LiFeP (P4/nmm), -1.5% uniaxial strain along [001] by PET-MAD-S 1.6 (machine-learned potential) => lowest ω_opt(Γ) (< 0 if imaginary) 249.0 1/cm
HfTaNb2N4 (hafnium tantalum niobium nitride) (P3m1) by PET-MAD-S 1.6 (machine-learned potential) => lowest ω_opt(Γ) (< 0 if imaginary) 100.9 1/cm
LuBiIn2O6 (lutetium bismuth indium oxide) (P-3m1) by MACE-MPA-0 (machine-learned potential) => lowest ω_opt(Γ) (< 0 if imaginary) 43.55 1/cm
Mn2Mo intermetallic (P63/mmc) by PET-OMat-S (machine-learned potential) => lowest ω_opt(Γ) (< 0 if imaginary) 101.9 1/cm
TaAg (P4/nmm) by PET-OMAD-S (machine-learned potential) => lowest ω_opt(Γ) (< 0 if imaginary) 116.3 1/cm
InAs2AlN4 (P-4m2) by PET-OMat-S (machine-learned potential) => lowest ω_opt(Γ) (< 0 if imaginary) -232.6 1/cm
CsKF2 (cesium potassium fluoride) (P4/mmm) by DFT-PBE => lowest ω_opt(Γ) (< 0 if imaginary) -27.11 1/cm, orientationally averaged electronic relative permittivity ε_r,∞ 2.136
HfSTe, sheet, +2.4% biaxial strain in its plane by PET-MAD-S 1.6 (machine-learned potential) => lowest ω_opt(Γ) (< 0 if imaginary) 92.98 1/cm
MgWO4 (magnesium tungsten oxide) (Cmcm) by SevenNet-0 (machine-learned potential) => lowest ω_opt(Γ) (< 0 if imaginary) 79.97 1/cm
ThB6 (Pm-3m), -1.6% biaxial strain in the (001) plane by DFT-PBEsol => lowest ω_opt(Γ) (< 0 if imaginary) 189.8 1/cm
BN (P-6m2), (0001) plane strained biaxially by +4.5%, remaining dimensions unchanged by GFN1-xTB (tight binding) => lowest ω_opt(Γ) (< 0 if imaginary) 14.80 1/cm
LaTaO4 (lanthanum tantalum oxide) (Cmmm) by DFT-PBEsol => lowest ω_opt(Γ) (< 0 if imaginary) -150.2 1/cm, orientationally averaged electronic relative permittivity ε_r,∞ 5.059 [observed: LaTaO4 (monoclinic P21/c): electronic permittivity = 4.63 (ceramic, 300 K, infrared reflectivity fit)]